orthorhombic Sc3W2Se (space group Immm) was studied in r2SCAN+SOC, where its enthalpy of formation equals 0.15 eV atom⁻¹.
Within r2SCAN+rVV10, rhombohedral Ga3Al2P2Sb3 (space group R3m) (sheared by +2.25% between the [11-20] and [1-100] axes) is found to have a strain energy of 1.737 meV per atom and a σ_shear of 0.987 GPa.
Within r2SCAN, cubic MgScIrPb (space group F-43m) is found to have a calculated bandgap energy of 0.26 eV.
orthorhombic NbZr2TiN4 (space group Pmm2) was studied in SevenNet-l3i5 (machine-learned potential), where its enthalpy of formation equals -1.51 eV atom⁻¹.
As measured, unstrained W2B (tetragonal, I4/mcm) has c = 4.74 Å. As measured, unstrained W2B (γ, tetragonal, I4/mcm) has a density of 17.14 g/cm³. Within r2SCAN, tetragonal ditungsten boride (W2B) (space group I4/mcm) (under uniaxial strain of +3% in the [100] direction) is found to have a unit cell dimension c of 4.709 Å, a D_calc of 16.87 g/cc, an average nearest-neighbor distance of 2.375 Å, a shortest bond length from W to its first coordination sphere of 2.385 Å, a maximum first-shell bond length around tungsten of 3.060 Å and a mean transverse normal strain of -0.834 %.
Within MGGAC, rhombohedral Ba3La3YO9 (space group R3) is found to have an orientationally averaged effective hole mass (harmonic average) of 1.580 m_0.
cubic MgTiPd2 (space group Fm-3m) (lattice fixed to that of MgHfPd2) was studied in rSCAN, where its density of states within about 0.2 eV of the Fermi energy equals 0.831 states/eV per atom and its Fermi-surface average of v_F equals 3.982 10⁵ m/s.
Within PET-OMat-S (machine-learned potential), cubic LiYAuTl (space group F-43m) is found to have a bulk elastic modulus of 69 GPa.
Experimentally, InP (sphalerite, F-43m) has a band gap of 1.35 eV (at Γ). rock-salt InP (space group Fm-3m) was studied in PBEsol, where its calculated bandgap energy equals 0.00 eV.
tetragonal WFe2Ni (space group P4/mmm) (P = 2.5 GPa) was studied in EAM (force field) (remark: doubtful: it relaxed to a cell whose proportions differ from the given one's by over 8%; without LO-TO splitting), where its highest-frequency Γ mode without LO–TO splitting equals 318 cm⁻¹.
Within HSE06, orthorhombic Ga3In2N4Sb (space group Imm2) is found to have a calculated bandgap energy of 0.00 eV.
monoclinic Rb2AcBiS4 (space group P2/m) was studied in r2SCAN+SOC (remark: doubtful), where its CBM effective mass equals 0.53 m_0.
Ba2ScSnO6 (space group Fm-3m) was studied in PBEsol (remark: without LO-TO splitting), where its highest-frequency Γ mode without LO–TO splitting equals 711 cm⁻¹.
Within PBEsol, trigonal NaSrScF6 (space group P312) is found to have a static k value of 7.3.
When LiO (P63/mmc) is measured, the volume is 8.37 Å³/atom (diffraction). Within PET-OMAD-S (machine-learned potential), orthorhombic lithium peroxide (LiO) (space group Pnma) is found to have a mean atomic volume of 8.1 Å³/atom.
triclinic AgMnInTe3 (space group P1) (+1.5% (100) biaxial strain) was studied in WC, where its magnetic moment equals 0.00 μB/atom.
Cs2K2Mg4SbAs3 (space group I4mm) was studied in PET-OMat-S+D3(BJ) (machine-learned potential), where its transverse wave speed c_T in a polycrystalline solid equals 1.946 km s⁻¹ and its Debye temperature from elastic constants equals 207.8 K.
orthorhombic VNbC2 (space group Pmm2) was studied in MACE-MPA-0 (machine-learned potential), where its bulk elastic modulus equals 322 GPa.
Within HSE06, NaAlS2 (space group I-42d) is found to have a calculated bandgap energy of 4.77 eV.
Within PBEsol, cubic ordered Mg0.75Cd0.25S (space group P-43m) is found to have an average high-frequency dielectric constant of 4.585, a directionally averaged long-wavelength refractive index of 2.141 and an extraordinary minus ordinary refractive index of 0.000.
trigonal Al2WO6 (space group P-31m) (-1.2% (0001) biaxial strain) was studied in r2SCAN, where its mean atomic volume equals 9.2 Å³/atom.
monoclinic Al3InS4Se2 (space group Cm) was studied in LDA (remark: doubtful), where its orientationally averaged effective hole mass (harmonic average) equals 2.029 m_0.
orthorhombic SrGeO2 (space group Pmmn) was studied in PBEsol, where its lowest q = 0 optical phonon frequency ν_opt (minus sign if imaginary) equals 63.24 cm⁻¹, its average high-frequency dielectric constant equals 4.048 and its directionally averaged long-wavelength refractive index equals 2.012.
Within r2SCAN+D3(BJ)-ATM, orthorhombic BaSrCaF6 (space group Imm2) is found to have a mean atomic volume of 16.3 Å³/atom.